Simulation summary

With GFN1-xTB (tight binding), we obtain for ZrSi3C4 [R3m] (remark: without LO-TO splitting) a highest-frequency Γ mode without LO–TO splitting of 823 cm⁻¹.

With PET-OMat-S (machine-learned potential), we obtain for NaRuF6 [No. 148] (-0.5% biaxial strain in the (0001) plane) (remark: doubtful: it relaxed to a cell whose proportions differ from the given one's by over 8%; without LO-TO splitting) a highest-frequency Γ mode without LO–TO splitting of 633 cm⁻¹.

With hybrid DFT (HSE06), we obtain for alpha-FeSi2 (-1.6% biaxial strain in the (001) plane) (remark: without LO-TO splitting) a highest-frequency Γ mode without LO–TO splitting of 582 cm⁻¹.

In experiments on unstrained GaSe (hexagonal layered (beta), P63/mmc), the highest zone-centre phonon is 306.4 cm⁻¹ (single crystal, Raman scattering). Calculations on 2H beta-GaSe (+2% biaxial strain in the (10-10) plane, other dimensions held) with r²SCAN+D3(BJ) (remark: without LO-TO splitting) yield a highest-frequency Γ mode without LO–TO splitting of 305 cm⁻¹.

With PET-OMat-S+D3(BJ) (machine-learned potential), we obtain for RbK5P2 [No. 156] (-0.75% biaxial strain in the (0001) plane) (remark: without LO-TO splitting) a highest-frequency Γ mode without LO–TO splitting of 176 cm⁻¹.

With PET-OMat-S (machine-learned potential), we obtain for Sn2Si2CGe3 [No. 25] (remark: without LO-TO splitting) a highest-frequency Γ mode without LO–TO splitting of 479 cm⁻¹.

Calculations on Nb4Au [Fmmm] with PET-OMAD-S (machine-learned potential) (remark: without LO-TO splitting) yield a highest-frequency Γ mode without LO–TO splitting of 201 cm⁻¹.

Calculations on In5Al3P8 [No. 8] with GFN1-xTB (tight binding) (remark: without LO-TO splitting) yield a highest-frequency Γ mode without LO–TO splitting of 404 cm⁻¹.

Calculations on PbCdBr2I2 [No. 12] (+1.12% shear strain between [010] and [001]) with rVV10 (remark: without LO-TO splitting) yield a highest-frequency Γ mode without LO–TO splitting of 129 cm⁻¹.

With DFT (r2SCAN), we obtain for K3F2Br [No. 71] (+1.5% uniaxial strain along [100]) (remark: without LO-TO splitting) a highest-frequency Γ mode without LO–TO splitting of 234 cm⁻¹.

With DFT-PBEsol, we obtain for KInF2Cl2 [No. 123] (remark: without LO-TO splitting) a highest-frequency Γ mode without LO–TO splitting of 508 cm⁻¹.

Calculations on ScCu4Zn [No. 216] with DFT-PBEsol (remark: without LO-TO splitting) yield a highest-frequency Γ mode without LO–TO splitting of 348 cm⁻¹.

With DFT-PBEsol, we obtain for Nb6Pt3CuNi2 [No. 12] (at 10 GPa) (remark: without LO-TO splitting) a highest-frequency Γ mode without LO–TO splitting of 290 cm⁻¹.

Calculations on CsK3H4 [I4/mmm] (at 1.5 GPa) with DFT-PBEsol (remark: without LO-TO splitting) yield a highest-frequency Γ mode without LO–TO splitting of 771 cm⁻¹.

With DFT-PBEsol, we obtain for KAgSnCl6 [P312] (remark: without LO-TO splitting) a highest-frequency Γ mode without LO–TO splitting of 288 cm⁻¹.

With DFT-PBEsol, we obtain for MnPd2Ga [No. 225] (remark: without LO-TO splitting) a highest-frequency Γ mode without LO–TO splitting of 221 cm⁻¹.

With DFT-PBEsol, we obtain for Y2NiZnSi2 [No. 25] (at 5 GPa) (remark: doubtful: it relaxed to a cell whose proportions differ from the given one's by over 8%; without LO-TO splitting) a highest-frequency Γ mode without LO–TO splitting of 379 cm⁻¹.

Calculations on Ga2NSb [No. 26] (at 4 GPa) with DFT (r2SCAN) (remark: without LO-TO splitting) yield a highest-frequency Γ mode without LO–TO splitting of 592 cm⁻¹.

With DFT-PBEsol, we obtain for Y2CuZnP2O2 [No. 115] (remark: without LO-TO splitting) a highest-frequency Γ mode without LO–TO splitting of 543 cm⁻¹.

Calculations on Pt4Sn [I4/m] with DFT-PBEsol (remark: without LO-TO splitting) yield a highest-frequency Γ mode without LO–TO splitting of 158 cm⁻¹.

Calculations on ScSi2 [P21/m] (on the lattice of TiSi2) with DFT (r2SCAN) (remark: without LO-TO splitting) yield a highest-frequency Γ mode without LO–TO splitting of 506 cm⁻¹.

With DFT (LDA), we obtain for AlSCl [No. 156] (+0.5% uniaxial strain along [1-100]) (remark: without LO-TO splitting) a highest-frequency Γ mode without LO–TO splitting of 578 cm⁻¹.

Calculations on SrCaHf2N4 [No. 99] (+1.6% biaxial strain in the (001) plane, other dimensions held) with r²SCAN+D3(BJ) (remark: without LO-TO splitting) yield a highest-frequency Γ mode without LO–TO splitting of 752 cm⁻¹.

With SevenNet-0 (machine-learned potential), we obtain for ScCu2Ga4 [No. 166] (remark: doubtful: it relaxed to a cell whose proportions differ from the given one's by over 8%; without LO-TO splitting) a highest-frequency Γ mode without LO–TO splitting of 212 cm⁻¹.